Relaxed structures from a DFT study of B on O's site in SrBi2Ta2O9 (Cmc21)

They can include metastable forms and reference structures, such as a clean host or a free molecule. Learned potentials proposed many of the starting structures, and made any amorphous part.

A periodic cell (BBi16O71Sr8Ta16, charge -3), relaxed in r2SCAN with forces of up to 0.23 eV/Å left:
112
Lattice="0 0 -11.1166 0 11.1055 -5.5583 12.5713 -2.7764 0" pbc="T T T"
O 10.525 8.39 -15.512
O 1.701 8.398 -15.372
O 6.353 8.307 -15.181
O 0.011 6.692 -14.087
Ta 10.477 4.191 -13.991
O 8.648 4.537 -14.011
Ta 2.098 6.963 -13.989
Sr 12.568 7.01 -13.981
O 3.93 7.315 -14.047
Bi 5.053 3.98 -13.605
Bi 7.501 6.823 -13.622
Bi 4.978 9.579 -13.536
O 10.531 2.704 -12.704
O 2.078 5.446 -12.75
O 10.497 8.243 -12.725
O 1.695 2.693 -12.582
O 10.92 5.505 -12.595
O 1.649 8.25 -12.586
O 6.393 2.78 -12.43
O 6.241 5.497 -12.365
O 6.309 8.213 -12.361
O 8.623 1.019 -11.361
O 3.951 3.807 -11.359
O 8.629 6.613 -11.378
O 3.916 9.369 -11.421
Ta 10.44 1.37 -11.212
Sr 12.555 4.136 -11.166
Ta 2.113 4.159 -11.215
O 0.022 4.37 -11.217
Ta 10.456 6.928 -11.22
O 12.566 7.178 -11.223
Ta 2.068 9.712 -11.23
Sr 0.025 1.391 -11.11
Bi 7.557 -1.301 -10.867
Bi 7.484 4.322 -10.912
Bi 5.076 7.099 -10.799
Bi 4.817 1.541 -10.692
O 2.125 0.098 -9.97
O 2.132 5.651 -9.972
O 10.429 2.852 -9.936
O 10.466 8.408 -9.95
O 6.193 -0.092 -9.793
O 10.827 0.063 -9.817
O 1.841 2.83 -9.788
O 10.834 5.593 -9.817
O 1.706 8.386 -9.818
O 6.228 2.999 -9.73
O 6.374 5.748 -9.656
O 6.278 8.482 -9.598
O 8.594 -1.183 -8.644
O 12.523 -1.57 -8.512
O 12.568 3.893 -8.519
O 3.947 7.319 -8.532
Ta 10.435 -1.377 -8.441
Ta 2.304 1.386 -8.406
Sr 0.008 4.114 -8.405
Ta 10.441 4.161 -8.422
O 8.62 4.579 -8.415
Sr 12.567 6.937 -8.416
Ta 2.121 6.954 -8.438
B 4.429 1.504 -8.279
Bi 6.974 1.32 -8.172
Bi 5.065 9.622 -8.051
Bi 7.549 6.737 -8.019
Bi 4.794 3.868 -7.939
O 1.968 -0.128 -7.193
O 2.127 5.438 -7.202
O 10.5 8.243 -7.188
O 10.455 2.698 -7.132
O 10.771 -0.055 -7.02
O 1.759 2.699 -7.035
O 10.912 5.491 -7.041
O 1.692 8.248 -7.032
O 6.278 8.274 -6.831
O 6.237 -0.19 -6.676
O 6.301 5.595 -6.706
O 6.338 2.923 -6.627
O 0.019 4.392 -5.761
O 8.655 6.627 -5.757
O 3.95 9.338 -5.761
Sr 0.002 1.377 -5.693
O 3.927 3.807 -5.723
Ta 10.492 6.938 -5.671
Ta 2.117 9.705 -5.661
O 0.029 9.97 -5.741
Ta 10.394 1.369 -5.645
Sr 12.561 4.142 -5.627
Ta 2.055 4.159 -5.647
O 8.594 1.024 -5.516
Bi 5.018 1.572 -5.258
Bi 7.504 4.327 -5.282
Bi 5.075 7.086 -5.308
Bi 7.562 -1.189 -5.239
O 2.149 0.092 -4.417
O 10.494 2.849 -4.364
O 2.102 5.65 -4.405
O 10.937 0.052 -4.265
O 1.68 2.84 -4.252
O 10.88 5.601 -4.268
O 6.27 0.092 -4.017
O 6.325 2.856 -4.004
O 6.239 5.588 -3.992
O 8.67 -1.011 -2.992
O 0.031 1.118 -2.976
O 3.938 1.777 -3.015
Ta 10.497 -1.367 -2.89
Ta 2.097 1.395 -2.881
Sr 12.566 1.41 -2.838
Bi 7.537 1.265 -2.505
O 2.135 -0.108 -1.642
O 10.912 -0.06 -1.474
O 6.366 -0.136 -1.367

A periodic cell (BBi16O71Sr8Ta16, charge -1), relaxed in r2SCAN with forces of up to 0.43 eV/Å left:
112
Lattice="0 0 -11.1166 0 11.1055 -5.5583 12.5713 -2.7764 0" pbc="T T T"
O 10.396 8.422 -15.521
O 1.683 8.401 -15.381
O 6.31 8.433 -15.122
O 12.558 3.924 -14.089
O 8.647 4.587 -14.138
O 3.948 7.302 -14.115
Ta 10.507 4.197 -14.004
Ta 2.107 6.956 -14.016
Sr 0.026 9.777 -13.972
Bi 5.049 4.002 -13.567
Bi 7.544 6.84 -13.513
Bi 4.992 9.654 -13.523
O 10.477 2.7 -12.751
O 2.084 5.466 -12.765
O 10.457 8.245 -12.74
O 1.694 2.709 -12.601
O 10.885 5.505 -12.604
O 1.696 8.261 -12.603
O 6.424 2.805 -12.474
O 6.24 5.52 -12.336
O 6.307 8.244 -12.302
O 8.629 1.023 -11.37
O 3.953 3.839 -11.399
O 8.619 6.605 -11.356
O 3.953 9.425 -11.378
O 0.014 4.404 -11.275
Ta 2.09 9.734 -11.251
Ta 10.475 1.385 -11.23
Ta 2.106 4.173 -11.225
Sr 0.007 6.943 -11.181
Ta 10.461 6.935 -11.213
O 12.559 7.17 -11.246
Sr 0.042 1.407 -11.126
Bi 7.454 4.278 -10.859
Bi 7.534 -1.239 -10.811
Bi 5.039 7.128 -10.804
Bi 4.788 1.549 -10.529
O 2.194 0.097 -9.972
O 10.45 2.866 -9.969
O 2.129 5.648 -9.969
O 10.459 8.418 -9.954
O 10.847 0.079 -9.839
O 1.813 2.836 -9.828
O 10.846 5.605 -9.826
O 1.735 8.394 -9.831
O 6.15 3.021 -9.669
O 6.303 0.093 -9.566
O 6.277 5.7 -9.619
O 6.281 8.428 -9.556
O 12.499 -1.593 -8.547
O 8.636 -0.902 -8.507
O 8.619 4.541 -8.498
O 0.005 6.701 -8.529
O 3.962 7.271 -8.506
Ta 10.534 -1.375 -8.437
Ta 2.366 1.442 -8.395
Sr 0.035 4.147 -8.42
Ta 10.455 4.172 -8.443
Ta 2.106 6.978 -8.44
Sr 0.001 9.711 -8.422
Bi 4.803 4.182 -8.134
Bi 7.629 1.051 -8.019
Bi 7.537 6.665 -7.994
Bi 5.059 9.515 -7.972
B 4.381 1.709 -7.937
O 5.556 2.192 -7.351
O 1.978 -0.107 -7.191
O 10.466 2.679 -7.191
O 2.113 5.455 -7.206
O 10.468 8.234 -7.189
O 10.872 -0.05 -7.034
O 1.658 2.728 -7.032
O 10.888 5.494 -7.05
O 1.7 8.276 -7.043
O 6.364 -0.189 -6.779
O 6.311 5.351 -6.783
O 6.306 8.186 -6.77
O 8.618 1.012 -5.787
O 3.943 3.812 -5.778
Sr 0.022 1.377 -5.677
Ta 10.472 1.385 -5.663
O 12.558 1.651 -5.723
Ta 2.103 4.144 -5.677
O 8.642 6.517 -5.731
Ta 10.491 6.942 -5.665
O 3.96 9.298 -5.72
O 0.006 9.996 -5.719
Sr 0.01 6.935 -5.647
Ta 2.121 9.729 -5.639
Bi 7.545 -1.255 -5.177
Bi 5.028 7.13 -5.179
Bi 4.884 1.491 -5.051
Bi 7.622 4.416 -5.128
O 2.141 0.103 -4.412
O 10.436 2.873 -4.404
O 2.097 5.658 -4.418
O 10.877 0.058 -4.266
O 1.7 2.844 -4.262
O 10.908 5.621 -4.276
O 6.276 2.866 -4.156
O 6.245 0.052 -3.981
O 6.308 5.663 -3.973
O 8.642 -1.02 -2.959
O 0.026 1.128 -2.973
O 3.942 1.781 -3.005
Ta 10.473 -1.369 -2.882
Ta 2.059 1.396 -2.872
Sr 0.006 4.187 -2.869
Bi 7.554 1.214 -2.405
O 2.129 -0.1 -1.635
O 10.913 -0.061 -1.489
O 6.35 -0.184 -1.273

A periodic cell (BBi16O71Sr8Ta16, charge +1), relaxed in r2SCAN with forces of up to 0.55 eV/Å left:
112
Lattice="0 0 -11.1166 0 11.1055 -5.5583 12.5713 -2.7764 0" pbc="T T T"
O 10.444 8.404 -15.498
O 1.681 8.384 -15.379
O 6.283 8.445 -15.106
O 8.631 4.571 -14.176
O 12.538 3.925 -14.064
O 3.949 7.299 -14.128
Ta 10.507 4.174 -13.995
Sr 12.564 6.942 -13.968
Ta 2.099 6.953 -14.002
Bi 5.063 4.048 -13.59
Bi 7.564 6.847 -13.541
Bi 5.012 9.61 -13.536
O 2.099 5.462 -12.755
O 10.421 2.687 -12.743
O 10.485 8.25 -12.742
O 1.686 2.712 -12.618
O 10.85 5.494 -12.608
O 1.687 8.232 -12.588
O 6.366 2.788 -12.42
O 6.282 5.527 -12.361
O 6.309 8.269 -12.344
O 8.611 6.602 -11.355
O 3.951 9.364 -11.365
O 8.611 1.009 -11.311
O 12.564 1.634 -11.313
O 3.939 3.827 -11.347
Sr 0.003 1.388 -11.198
Ta 10.461 1.377 -11.223
Ta 2.058 4.163 -11.235
Sr 12.564 4.163 -11.171
Ta 10.469 6.937 -11.207
O 12.553 7.143 -11.219
Ta 2.083 9.71 -11.241
Bi 7.572 4.351 -10.891
Bi 7.472 -1.183 -10.816
Bi 5.011 7.208 -10.844
Bi 4.847 1.745 -10.669
O 10.459 2.848 -9.956
O 2.248 0.063 -9.937
O 1.732 2.816 -9.864
O 2.082 5.607 -9.942
O 10.443 8.408 -9.946
O 10.885 0.049 -9.84
O 10.842 5.593 -9.835
O 1.755 8.364 -9.816
O 6.23 3.103 -9.664
O 6.317 5.737 -9.636
O 6.275 8.443 -9.575
O 6.233 0.127 -9.527
O 8.654 -0.882 -8.472
O 0.029 1.163 -8.515
Ta 2.151 1.366 -8.458
O 8.63 4.589 -8.541
O 0.006 6.698 -8.506
O 3.989 7.155 -8.533
Ta 10.53 -1.368 -8.442
Sr 0.049 4.169 -8.413
Ta 10.456 4.17 -8.439
Bi 5 4.468 -8.369
Ta 2.11 6.944 -8.439
Sr 0.002 9.692 -8.427
Bi 7.643 1.015 -7.998
B 4.326 1.681 -7.95
Bi 7.638 6.761 -7.953
Bi 5.071 9.531 -7.992
O 5.306 2.293 -7.369
O 1.951 -0.174 -7.192
O 10.444 2.674 -7.19
O 2.123 5.459 -7.157
O 10.463 8.23 -7.177
O 10.912 -0.07 -7.056
O 1.873 2.725 -7.089
O 10.894 5.492 -7.049
O 1.725 8.266 -7.043
O 6.326 5.357 -6.904
O 6.326 -0.142 -6.759
O 6.331 8.213 -6.767
O 8.639 0.969 -5.821
O 12.555 1.588 -5.757
O 8.637 6.516 -5.773
Sr 0.027 1.373 -5.655
Ta 10.504 1.374 -5.668
Sr 0.015 6.902 -5.654
Ta 10.507 6.927 -5.663
O 3.965 9.264 -5.714
Ta 2.131 9.682 -5.663
O 0.016 9.98 -5.704
Ta 2.174 4.147 -5.638
O 3.976 3.821 -5.489
Bi 7.553 -1.204 -5.167
Bi 5.007 7.15 -5.175
Bi 7.643 4.404 -5.109
Bi 4.868 1.534 -4.996
O 2.149 0.08 -4.404
O 10.453 2.842 -4.401
O 2.038 5.64 -4.389
O 10.863 0.03 -4.272
O 1.663 2.802 -4.286
O 10.882 5.595 -4.287
O 6.325 2.854 -4.079
O 6.316 5.671 -4.005
O 6.241 0.065 -3.938
O 3.933 1.791 -2.98
Ta 10.451 -1.372 -2.88
O 8.614 -1.034 -2.946
O 0.016 1.109 -2.949
Ta 2.045 1.386 -2.876
Sr 12.567 1.399 -2.884
Bi 7.54 1.24 -2.397
O 2.133 -0.095 -1.607
O 10.882 -0.062 -1.493
O 6.296 -0.144 -1.257

A periodic cell (BBi16O71Sr8Ta16, charge +1, atomic moments summing to 1.3 μB), relaxed in r2SCAN with forces of up to 0.89 eV/Å left:
112
Lattice="0 0 -11.1166 0 11.1055 -5.5583 12.5713 -2.7764 0" pbc="T T T"
O 10.423 8.407 -15.501
O 1.67 8.385 -15.382
O 6.307 8.464 -15.114
O 8.626 4.574 -14.153
O 12.54 3.925 -14.066
O 3.948 7.308 -14.142
Ta 10.505 4.18 -13.993
Ta 2.097 6.952 -14.018
Sr 0.011 9.738 -13.962
Bi 5.048 4.043 -13.582
Bi 5.011 9.618 -13.556
Bi 7.562 6.84 -13.536
O 10.453 2.687 -12.744
O 2.102 5.472 -12.741
O 10.473 8.248 -12.736
O 1.684 2.701 -12.594
O 10.856 5.497 -12.601
O 1.694 8.251 -12.6
O 6.325 2.711 -12.411
O 6.292 5.491 -12.372
O 6.304 8.252 -12.348
O 3.955 3.809 -11.392
O 3.959 9.359 -11.365
O 8.625 1.008 -11.344
O 0.013 4.393 -11.284
O 8.616 6.592 -11.336
Sr 0.017 1.387 -11.169
Ta 10.474 1.374 -11.224
Ta 2.093 4.162 -11.236
Sr 0.007 6.931 -11.18
Ta 10.471 6.935 -11.207
Ta 2.091 9.705 -11.232
O 0.001 9.938 -11.247
Bi 7.581 4.38 -10.857
Bi 7.535 -1.193 -10.812
Bi 5 1.648 -10.811
Bi 5.016 7.21 -10.845
O 2.151 0.072 -9.958
O 10.461 2.85 -9.962
O 2.115 5.607 -9.94
O 10.445 8.409 -9.943
O 10.877 0.053 -9.837
O 1.804 2.817 -9.824
O 10.869 5.597 -9.837
O 1.76 8.37 -9.816
O 6.207 3.094 -9.695
O 6.303 0.148 -9.584
O 6.314 5.739 -9.632
O 6.27 8.445 -9.578
O 8.63 4.58 -8.583
O 8.648 -0.886 -8.496
O -0.001 1.179 -8.511
O 0.012 6.693 -8.508
O 3.992 7.166 -8.524
Ta 10.528 -1.367 -8.433
Ta 2.19 1.391 -8.438
Sr 0.038 4.158 -8.406
Ta 10.463 4.168 -8.443
Bi 4.998 4.453 -8.362
Ta 2.111 6.939 -8.425
Sr 0.002 9.688 -8.415
Bi 7.632 1.034 -7.987
B 4.325 1.742 -8.008
Bi 7.636 6.752 -7.956
Bi 5.074 9.526 -7.987
O 5.365 2.248 -7.421
O 2.032 -0.12 -7.175
O 10.43 2.676 -7.194
O 2.131 5.449 -7.157
O 10.422 8.224 -7.18
O 10.874 5.481 -7.05
O 10.881 -0.058 -7.041
O 1.714 2.726 -7.016
O 1.731 8.261 -7.04
O 6.331 5.337 -6.901
O 6.332 -0.166 -6.782
O 6.337 8.216 -6.775
O 8.61 0.987 -5.799
O 8.626 6.503 -5.772
Ta 10.482 1.381 -5.659
O 12.525 1.629 -5.714
Ta 10.503 6.933 -5.659
O 12.557 7.192 -5.736
O 3.967 9.299 -5.694
Ta 2.124 9.702 -5.651
Sr 0.004 1.377 -5.649
Ta 2.13 4.119 -5.645
Sr 0.01 6.916 -5.645
O 3.94 3.754 -5.504
Bi 7.542 -1.212 -5.184
Bi 5.015 7.175 -5.164
Bi 7.654 4.414 -5.104
Bi 4.855 1.558 -4.978
O 2.157 0.086 -4.402
O 10.414 2.862 -4.399
O 2.049 5.638 -4.388
O 10.844 0.039 -4.26
O 10.881 5.605 -4.275
O 1.637 2.81 -4.249
O 6.316 2.861 -4.075
O 6.316 5.684 -4.011
O 6.242 0.058 -3.943
O 3.924 1.789 -2.97
Ta 10.449 -1.375 -2.872
O 8.606 -1.016 -2.926
O 0.006 1.097 -2.937
Ta 2.031 1.387 -2.867
Sr 12.563 1.403 -2.871
Bi 7.554 1.206 -2.439
O 2.128 -0.107 -1.616
O 10.895 -0.071 -1.486
O 6.284 -0.114 -1.232

A periodic cell (BBi16O71Sr8Ta16, charge +3), relaxed in r2SCAN with forces of up to 0.62 eV/Å left:
112
Lattice="0 0 -11.1166 0 11.1055 -5.5583 12.5713 -2.7764 0" pbc="T T T"
O 1.68 8.431 -15.374
O 10.526 8.369 -15.449
O 6.32 8.358 -15.105
O 3.965 7.334 -14.157
O 8.617 4.498 -14.131
Ta 2.095 7.037 -14.071
Ta 10.459 4.158 -13.99
O 0.025 6.699 -14.011
Sr 12.504 6.888 -13.971
Bi 7.547 6.743 -13.474
Bi 5.024 9.483 -13.52
O 2.283 5.426 -12.866
O 10.455 2.717 -12.67
O 10.474 8.288 -12.692
O 10.822 5.52 -12.619
O 1.75 8.231 -12.577
O 1.838 2.715 -12.544
O 6.294 2.676 -12.366
O 6.273 5.405 -12.33
O 6.306 8.212 -12.31
Ta 1.944 4.347 -11.385
O 0.05 9.961 -11.355
Sr 12.553 -1.406 -11.259
O 0.057 4.436 -11.349
O 8.609 6.595 -11.297
O 8.565 1.052 -11.25
Ta 10.373 1.366 -11.209
Sr 12.508 4.236 -11.186
Ta 10.448 6.943 -11.216
O 3.972 9.256 -11.24
Ta 2.115 9.671 -11.166
Bi 5.18 1.381 -10.918
Bi 7.52 -1.331 -10.77
Bi 7.5 4.269 -10.744
Bi 4.993 7.125 -10.719
O 3.729 3.6 -10.632
O 2.085 5.758 -10.075
O 2.15 0.116 -9.978
O 10.52 2.812 -9.903
O 10.513 8.38 -9.893
O 10.903 0.018 -9.845
O 1.673 2.912 -9.767
O 10.875 5.602 -9.838
O 1.69 8.425 -9.773
B 3.067 2.804 -9.701
O 6.263 0.013 -9.561
O 6.282 2.77 -9.554
O 6.254 5.58 -9.502
O 6.319 8.386 -9.538
O 8.581 -1.078 -8.529
O 0.077 1.11 -8.457
O 8.617 4.517 -8.53
O 0.025 6.706 -8.482
O 3.954 7.327 -8.548
Ta 10.396 -1.372 -8.446
Sr 12.523 1.428 -8.371
Ta 10.459 4.188 -8.439
Ta 2.085 6.94 -8.421
Sr 12.559 6.98 -8.403
Ta 1.966 1.257 -8.349
Bi 7.507 1.22 -7.99
Bi 5.119 4.084 -7.963
Bi 7.57 6.785 -7.993
Bi 5.014 9.487 -7.997
O 2.155 5.368 -7.275
O 2.385 -0.172 -7.219
O 10.862 -0.05 -7.08
O 10.476 2.731 -7.128
O 10.866 5.525 -7.064
O 10.459 8.291 -7.115
O 1.852 2.609 -6.99
O 1.733 8.23 -7.012
O 6.25 -0.101 -6.779
O 6.291 2.662 -6.799
O 6.314 5.487 -6.761
O 6.326 8.248 -6.765
O 8.61 1.012 -5.764
O 0.029 4.344 -5.764
Ta 10.45 1.364 -5.676
O 4 3.839 -5.666
Sr 12.548 4.135 -5.655
Ta 2.148 4.163 -5.654
O 8.626 6.563 -5.734
Ta 10.481 6.919 -5.655
O 3.964 9.314 -5.748
Ta 2.118 9.732 -5.696
O 0.021 9.961 -5.746
Sr 12.54 -1.378 -5.571
Bi 7.521 -1.23 -5.232
Bi 5.023 1.541 -5.2
Bi 7.61 4.357 -5.209
Bi 5.013 7.103 -5.194
O 2.094 5.699 -4.471
O 2.103 0.123 -4.436
O 10.845 0.022 -4.288
O 10.513 2.793 -4.341
O 10.877 5.559 -4.287
O 1.728 2.872 -4.23
O 6.273 0.079 -4.004
O 6.351 2.839 -4.016
O 6.256 5.564 -3.973
O 8.607 -1.012 -2.964
Sr 12.513 1.396 -2.951
O 3.99 1.736 -3.037
Ta 10.451 -1.367 -2.867
O 0.023 1.208 -2.886
Ta 2.138 1.422 -2.897
Bi 5.14 4.015 -2.605
Bi 7.561 1.175 -2.494
O 2.149 -0.11 -1.658
O 10.842 -0.006 -1.488
O 6.298 -0.097 -1.22

A periodic cell (BBi16O71Sr8Ta16, charge -2, atomic moments summing to 0.7 μB), relaxed in r2SCAN with forces of up to 0.22 eV/Å left:
112
Lattice="0 0 -11.1166 0 11.1055 -5.5583 12.5713 -2.7764 0" pbc="T T T"
O 10.566 8.384 -15.492
O 1.702 8.4 -15.374
O 6.343 8.316 -15.156
O 0.011 6.697 -14.081
O 3.936 7.322 -14.052
Ta 10.475 4.184 -13.99
O 8.644 4.529 -14.008
Ta 2.089 6.968 -13.997
Sr 12.569 6.995 -13.981
Bi 5.043 3.985 -13.572
Bi 7.522 6.782 -13.599
Bi 4.995 9.478 -13.551
O 2.085 5.443 -12.763
O 10.53 2.706 -12.693
O 10.516 8.258 -12.719
O 1.697 2.686 -12.585
O 10.917 5.509 -12.603
O 1.658 8.253 -12.594
O 6.355 2.725 -12.399
O 6.261 5.467 -12.352
O 6.304 8.19 -12.366
O 3.948 3.787 -11.392
O 8.638 6.605 -11.364
O 3.923 9.299 -11.396
O 8.632 1 -11.348
O 0.023 9.97 -11.266
Ta 10.45 1.364 -11.214
Sr 12.559 4.135 -11.177
Ta 2.117 4.167 -11.231
O 0.031 4.366 -11.225
Ta 10.466 6.926 -11.225
Ta 2.086 9.703 -11.223
Sr 0.015 1.381 -11.148
Bi 7.552 -1.299 -10.873
Bi 7.48 4.315 -10.852
Bi 4.874 1.503 -10.775
Bi 5.053 7.099 -10.768
O 2.104 0.098 -9.985
O 2.146 5.655 -9.986
O 10.451 2.836 -9.925
O 10.483 8.394 -9.94
O 6.197 -0.091 -9.799
O 10.857 0.039 -9.822
O 1.845 2.839 -9.786
O 10.864 5.59 -9.83
O 1.702 8.389 -9.818
O 6.178 2.986 -9.718
O 6.354 5.735 -9.617
O 6.279 8.475 -9.589
O 8.598 -1.19 -8.623
O 0.031 1.2 -8.492
O 8.621 4.578 -8.469
O 0.006 6.674 -8.514
O 3.95 7.322 -8.546
Ta 10.421 -1.373 -8.445
Ta 2.191 1.397 -8.424
Sr 12.57 1.361 -8.41
Ta 10.444 4.163 -8.43
Ta 2.114 6.95 -8.439
Sr 12.567 6.937 -8.415
B 4.426 1.582 -8.322
Bi 6.945 1.326 -8.16
Bi 7.551 6.758 -8.017
Bi 5.055 9.6 -8.036
Bi 4.818 3.945 -7.844
O 2.095 -0.124 -7.213
O 2.14 5.428 -7.216
O 10.501 8.262 -7.169
O 10.454 2.713 -7.127
O 10.891 5.5 -7.05
O 10.795 -0.046 -7.036
O 1.747 2.705 -7.021
O 1.706 8.241 -7.034
O 6.281 8.267 -6.815
O 6.186 -0.19 -6.681
O 6.305 5.581 -6.712
O 6.347 2.933 -6.593
O 0.017 4.407 -5.754
O 3.954 9.339 -5.762
O 0.029 9.953 -5.76
Sr 12.562 -1.395 -5.672
Ta 10.391 1.37 -5.651
O 3.931 3.843 -5.707
O 8.65 6.645 -5.749
Ta 10.49 6.938 -5.671
Ta 2.117 9.705 -5.666
Ta 2.041 4.165 -5.643
Sr 12.551 4.153 -5.633
O 8.592 1.012 -5.53
Bi 7.53 4.326 -5.258
Bi 5.071 7.082 -5.283
Bi 7.539 -1.175 -5.248
Bi 5.024 1.586 -5.199
O 2.164 0.098 -4.43
O 10.488 2.84 -4.357
O 2.095 5.666 -4.413
O 10.932 0.047 -4.275
O 1.688 2.845 -4.251
O 10.874 5.596 -4.271
O 6.265 0.104 -4.008
O 6.34 2.856 -3.972
O 6.252 5.594 -3.994
O 8.66 -1.019 -3
O 0.037 1.119 -2.975
O 3.945 1.779 -3.013
Ta 10.488 -1.367 -2.895
Ta 2.094 1.394 -2.883
Sr 12.561 1.408 -2.844
Bi 7.545 1.26 -2.494
O 2.145 -0.116 -1.655
O 10.91 -0.054 -1.487
O 6.351 -0.131 -1.351

A periodic cell (BBi16O71Sr8Ta16, atomic moments summing to 0.6 μB), relaxed in r2SCAN with forces of up to 0.46 eV/Å left:
112
Lattice="0 0 -11.1166 0 11.1055 -5.5583 12.5713 -2.7764 0" pbc="T T T"
O 10.4 8.416 -15.519
O 1.675 8.392 -15.38
O 6.294 8.447 -15.111
O 8.635 4.587 -14.151
O 12.542 3.919 -14.081
O 3.944 7.307 -14.131
Ta 10.508 4.184 -13.997
Ta 2.097 6.95 -14.013
Sr 0.016 9.755 -13.967
Bi 5.054 4.016 -13.575
Bi 7.553 6.849 -13.536
Bi 5.01 9.628 -13.532
O 10.45 2.685 -12.754
O 2.095 5.463 -12.755
O 10.459 8.235 -12.748
O 1.694 2.703 -12.599
O 10.87 5.493 -12.601
O 1.687 8.243 -12.598
O 6.413 2.804 -12.458
O 6.266 5.527 -12.352
O 6.304 8.258 -12.336
O 3.951 3.826 -11.366
O 8.616 6.595 -11.353
O 3.95 9.37 -11.37
O 8.62 1.013 -11.339
O 0.007 4.398 -11.291
Ta 10.469 1.378 -11.223
Ta 2.086 4.166 -11.224
Sr 0.002 6.936 -11.171
Ta 10.465 6.934 -11.21
O 12.563 7.16 -11.244
Ta 2.085 9.717 -11.243
Sr 0.032 1.398 -11.144
Bi 7.534 4.313 -10.916
Bi 7.516 -1.192 -10.804
Bi 5.019 7.188 -10.833
Bi 4.806 1.637 -10.582
O 2.196 0.083 -9.963
O 10.456 2.862 -9.972
O 2.105 5.628 -9.955
O 10.454 8.415 -9.958
O 10.864 0.068 -9.835
O 1.79 2.83 -9.826
O 10.854 5.603 -9.829
O 1.748 8.378 -9.82
O 6.203 3.074 -9.688
O 6.299 5.707 -9.626
O 6.281 8.431 -9.574
O 6.265 0.116 -9.549
O 12.529 -1.604 -8.528
O 8.642 -0.882 -8.495
O 8.631 4.577 -8.529
O 0.008 6.694 -8.517
O 3.98 7.185 -8.523
Ta 10.54 -1.374 -8.435
Ta 2.292 1.41 -8.412
Sr 0.041 4.149 -8.407
Ta 10.457 4.17 -8.44
Ta 2.108 6.953 -8.43
Sr 0.004 9.698 -8.419
Bi 4.999 4.396 -8.325
Bi 7.635 1.038 -7.997
Bi 7.626 6.732 -7.964
Bi 5.085 9.522 -7.986
B 4.351 1.73 -7.927
O 5.448 2.268 -7.377
O 1.993 -0.142 -7.199
O 10.44 2.668 -7.201
O 2.108 5.454 -7.168
O 10.456 8.216 -7.195
O 10.875 -0.065 -7.033
O 1.698 2.728 -7.037
O 10.894 5.482 -7.046
O 1.72 8.269 -7.041
O 6.336 5.328 -6.885
O 6.338 -0.162 -6.769
O 6.326 8.187 -6.769
O 8.614 0.991 -5.803
O 8.638 6.51 -5.784
Sr 0.016 1.378 -5.662
Ta 10.485 1.385 -5.66
O 12.525 1.631 -5.718
Ta 2.138 4.128 -5.658
Ta 10.504 6.936 -5.663
O 3.965 9.28 -5.702
O 0 9.986 -5.72
O 3.945 3.776 -5.571
Sr 0.015 6.918 -5.649
Ta 2.127 9.711 -5.646
Bi 7.547 -1.213 -5.169
Bi 5.008 7.156 -5.172
Bi 7.644 4.399 -5.104
Bi 4.866 1.536 -5.04
O 2.15 0.092 -4.412
O 10.41 2.873 -4.408
O 2.057 5.644 -4.4
O 10.852 0.048 -4.259
O 1.651 2.82 -4.262
O 10.889 5.614 -4.276
O 6.308 2.859 -4.114
O 6.238 0.058 -3.954
O 6.319 5.675 -4.003
O 0.018 1.111 -2.955
O 3.93 1.801 -3.004
Ta 10.46 -1.375 -2.877
O 8.624 -1.044 -2.95
Ta 2.047 1.392 -2.875
Sr 12.569 1.399 -2.871
Bi 7.547 1.223 -2.409
O 2.134 -0.103 -1.625
O 10.895 -0.073 -1.483
O 6.33 -0.168 -1.267
